DFT results

Ge₃As₂Te₆ in R-3m, No. 166
functional: r2SCAN+rVV10
energy of formation: 0.0 eV per atom

Zn₈Ge₈Sb₁₅P in C2, No. 5
functional: HSEsol
net moment: 0.0 μB per atom

SbSe2 in C2/m
functional: r2SCAN+rVV10
volume: 27 Å³ per atom

indium gallium telluride (InGaTe₃) in Cc, No. 9
functional: DFT-HSE06
calculated least direct gap: 1.51 eV
calculated band gap with spin-orbit coupling: 1.30 eV
density: 5.41 g/cm³
energy above competing phases: 2 meV/atom

Bi₃TeSe₃ in P2₁/m, No. 11
functional: r2SCAN+rVV10
shear modulus: 10 GPa
Young's modulus: 28 GPa

scandium gallium telluride (Sc₄GaTe₃) in P2/c, No. 13, (1 0 -1) facet
functional: DFT-r2SCAN
work function: 3.7 eV

chromium diboride in R-3m, No. 166
functional: DFT-r2SCAN
density: 5.26 g/cm³
energy above competing phases: 13 meV/atom
cohesive energy: 5.63 eV/atom
states at Fermi level: 0.33 per eV per atom
experimental value: CrB2 (P6/mmm): density 5.15 g/cm³

CuC₃N₃H₄Br in P-1, No. 2
functional: DFT-HSE06
calculated least direct gap: 3.92 eV

hafnium nickel phosphide (HfNi₃P₂) in C2/m, No. 12
functional: DFT-r2SCAN
elongation of the equilibrium shape: 1.01
flatness of the equilibrium shape: 1.11
share of the equilibrium shape on its main form of face: 42 %
mean surface energy of the equilibrium shape: 1.534 J/m²
formation energy of a 5 nm particle: -0.696 eV per atom
sphericity of the equilibrium shape: 0.92

Mn3Si in Fm-3m, (111) surface
functional: DFT-r2SCAN
surface energy: 1.7 J/m²

Pb₈SnGe₇F₄₈ in P-1, No. 2
functional: PBE0
volume: 16 Å³ per atom

ceria (cerium dioxide) in Fm-3m, No. 225
functional: DFT-r2SCAN
calculated band gap: 2.2 eV
experimental value: band gap 3.23 eV (fluorite, diffuse reflectance)

iron diselenide(2 1 1) surface in Pa-3, No. 205, treated as non-magnetic
functional: DFT-r2SCAN
remark: may be polar
surface energy: 1.1 J/m²

strontium hafnium oxide (Sr₂Hf₃O₈) in C2/m, No. 12
functional: r2SCAN+rVV10
net moment: 0.0 μB per atom

CuAlTeS in Cc, No. 9
functional: DFT-r2SCAN
energy of formation: -0.7 eV per atom

ordered GeTe₀.₈₇₅S₀.₁₂₅ in P-1, No. 2
functional: r2SCAN+D4
net moment: 0.0 μB per atom

CuPt-ordered In₀.₅Ga₀.₅P in R3m, No. 160
functional: HSE06+D3
calculated least direct gap: 1.68 eV
calculated band gap with spin-orbit coupling: 1.64 eV
density: 4.61 g/cm³
energy above competing phases: 40 meV/atom
experimental value: band gap 1.85 eV (CuPt-ordered, 298 K, ordered alloy, smallest gap observed), band gap 1.8 eV (CuPt-ordered, 298 K, spontaneously ordered sample, approximate value)

ordered Sn₀.₇₅Ge₀.₂₅(1 1 2) surface in P-4m2, No. 115
functional: r2SCAN+rVV10
work function: 4.5 eV

Ag₂HgGeS₄ in Pc, No. 7
functional: DFT-r2SCAN
calculated least direct gap: 0.87 eV

ScAsO₃ in Pnma, No. 62
functional: DFT-HSE06
calculated least direct gap: 3.74 eV
calculated band gap with spin-orbit coupling: 3.25 eV

calcium gallium oxide (Ca₃Ga₂O₆) in I4/mmm, No. 139
functional: DFT-HSE06
calculated band gap: 3.3 eV

strontium lanthanum gallium oxide (Sr₂LaGaO₅) in Fmmm, No. 69
functional: DFT-r2SCAN
elongation of the equilibrium shape: 1.2
flatness of the equilibrium shape: 1.034
share of the equilibrium shape on its main form of face: 40 %
mean surface energy of the equilibrium shape: 1.02 J/m²
formation energy of a 5 nm particle: -2.865 eV per atom
sphericity of the equilibrium shape: 0.94

half-Heusler HoAuPb
functional: DFT-r2SCAN
density: 12.26 g/cm³
energy above competing phases: -84 meV/atom
states at Fermi level: 0.03 per eV per atom

wolframite-type scandium tantalate in P2/c, No. 13
functional: DFT-HSE06
energy of formation: -3.3 eV per atom